Q: What does mBJ give for SeV in Cmcm, no. 63 (at 8 gigapascals)?
A: The calculated band gap is 0.77 eV.

Q: What does HSE06@PBE give for HfO8Si2Sn in I-4m2, no. 119?
A: The calculated band gap is 4.41 eV.

Q: What does PBEsol give for F3N3Re2 in C2, no. 5 (uniaxial strain ∥ [001]: +0.75%)?
A: The calculated band gap is 0.00 eV.

Q: What does PBE0 give for CsAuF2 in R-3m?
A: The calculated band gap is 2.78 eV.

Task: estimate the PBEsol result for CdCo4O5 in I-4m2.
Answer: calculated band gap 0.00 eV

Q: What does PBE give for C2Hf2NTi in P3m1, no. 156 (keeping the Hf2ZrC2N lattice)?
A: The calculated band gap is 0.00 eV.

Task: estimate the PBE0@PBE result for wurtzite ZnTe in P63mc.
Answer: calculated band gap 2.67 eV
Experiment gives ZnTe (P63mc) a band gap of 2.3 eV (nanostructure, micro-photoluminescence of single nanowires at room temperature).

Task: estimate the WC result for Fe2PtRu in P4/mmm, no. 123.
Answer: calculated band gap 0.00 eV

Q: What does mBJ give for ordered Rb0.5Na0.5O4I in R-3m, no. 166?
A: The calculated band gap is 4.97 eV.

Task: estimate the HSE06 result for Cl4Zr in C2/c, no. 15 (keeping the TiCl4 lattice).
Answer: calculated band gap 4.61 eV

Task: estimate the LDA result for ordered NbWS3.5Se0.5 in Pm, no. 6 (uniaxial strain ∥ [100]: -3.6%).
Answer: calculated band gap 0.00 eV

Q: What does PBEsol give for MgTe3Zn2 in Imm2, no. 44 (under biaxial strain of +2% in the (001) plane)?
A: The calculated band gap is 1.37 eV.

Task: estimate the HSE06 result for AgI in Fm-3m, no. 225.
Answer: calculated band gap 1.63 eV
As measured, AgI (phase not stated) has a band gap of 2.8 eV (298 K).

Q: What does PBE give for Cl2SeSr2 in Ibam, no. 72 (keeping the Sr2SCl2 lattice)?
A: The calculated band gap is 2.61 eV.

Task: estimate the HSE06@PBE result for B4N3P in R-3m, no. 166 (under +3% shear between [1-100] and [11-20]).
Answer: calculated band gap 3.52 eV

Task: estimate the PBE result for ordered Hf0.5Ti0.5VO4 in Imm2, no. 44.
Answer: calculated band gap 0.00 eV

Q: What does PBE give for Fe2RbS3 in Cmcm, no. 63 (+1.6% [100] uniaxial strain, lateral dimensions fixed)?
A: The calculated band gap is 0.00 eV.

Task: estimate the AM05 result for FHfN in F-43m, no. 216.
Answer: calculated band gap 3.85 eV

Task: estimate the r²SCAN result for AlAuO3 in C2/c, no. 15 (keeping the AuGaO3 lattice).
Answer: calculated band gap 1.83 eV

Task: estimate the HSE06@PBE result for cubic BaO3Sn in Pm-3m, no. 221 (uniaxial strain ∥ [001]: +0.5%).
Answer: calculated band gap 2.46 eV
In experiments on unstrained BaO3Sn (perovskite, Pm-3m), the band gap is 3.1 eV.

Q: What does HSE06@PBE give for ordered Ge0.5Si0.5O2 in C2, no. 5 (at 6 gigapascals)?
A: The calculated band gap is 6.21 eV.

Q: What does rSCAN give for AsBrCuGa in I2_12_12_1, no. 24 (under +2.25% shear between [100] and [010])?
A: The calculated band gap is 0.28 eV.

Task: estimate the PBE result for B2 AlCo in Pm-3m, no. 221 (at 10 gigapascals).
Answer: calculated band gap 0.00 eV
In experiments on AlCo (Pm-3m) at ambient pressure, the band gap is 0 eV (metallic, no gap).

Task: estimate the PBEsol result for wurtzite GaSb (uniaxial strain ∥ [11-20]: -1.5%).
Answer: calculated band gap 0.00 eV
Experimentally, GaSb (P63mc) has a band gap of 0.84 eV (nanostructure, monochromated valence EELS onset).